Computed values

Crystal	Space group	Case	Functional	Remark	top zone-centre optical mode [cm-1]	experiment
TiYRbO4	#107	-	DFT-PBEsol	without LO-TO splitting	871	-
Ga2Ca3O5Cl2	#139	-	SevenNet-0+D3(BJ) (machine-learned potential)	without LO-TO splitting	790	-
LiNbO3	P21/c	-	PET-MAD-S 1.6 (machine-learned potential)	without LO-TO splitting	871	LiNbO3 (R-3): highest zone-centre phonon = 738 cm⁻¹ (powder, Raman scattering)
TlNaGeF6	#216	-	PET-MAD-S 1.6 (machine-learned potential)	without LO-TO splitting	602	-
MoCrSr2O8	#119	-	MACE-MPA-0 (machine-learned potential)	without LO-TO splitting	883	-
K2FCl	#123	-	DFT-PBEsol	without LO-TO splitting	220	-
ordered Mg0.75Zn0.25O	#166	uniaxially strained by +1% along [11-20], zero transverse strain	rigid-ion Morse (force field)	without LO-TO splitting	708	-
cubic SrTiO3	Pm-3m	-0.8% uniaxial strain along [111]	PET-OMAD-S (machine-learned potential)	without LO-TO splitting	527	unstrained SrTiO3 (cubic perovskite, Pm-3m): highest zone-centre phonon = 546 cm⁻¹ (earlier experimental reports)